Computed values

lithium fluoride (LiF) in Fm-3m, at 3 GPa by PET-MAD-S 1.6 (machine-learned potential) => κl,avg (300 K) 20.12 W/m·K, mean κ_lat of the monoisotopic crystal at room temperature 20.30 W/m·K [experimental value: LiF (Fm-3m) at ambient pressure: thermal conductivity 14.2 W/(m K) (295 K, experimental value quoted from Sirdeshmukh's Alkali Halides handbook)]
Al3PAs2 in P3m1, +2% biaxial strain in the (10-10) plane by PET-OMat-S+D3(BJ) (machine-learned potential) => κl,avg (300 K) 47.48 W/m·K, κ_lat ⊥ c at room temperature 52.74 W/m·K, c-axis lattice thermal conductivity at room temperature 36.96 W/m·K, mean κ_lat of the monoisotopic crystal at room temperature 47.48 W/m·K
3C-gallium phosphide by PET-OMAD-S+D3(BJ) (machine-learned potential) => κl,avg (300 K) 99.83 W/m·K, mean κ_lat of the monoisotopic crystal at room temperature 112.4 W/m·K [experimental value: thermal conductivity 75.2 W/(m K) (cubic, 298 K)]
ScB3N4 in P-43m by GGA-PBEsol (remark: doubtful) => κl,avg (300 K) 9.114 W/m·K, mean κ_lat of the monoisotopic crystal at room temperature 9.137 W/m·K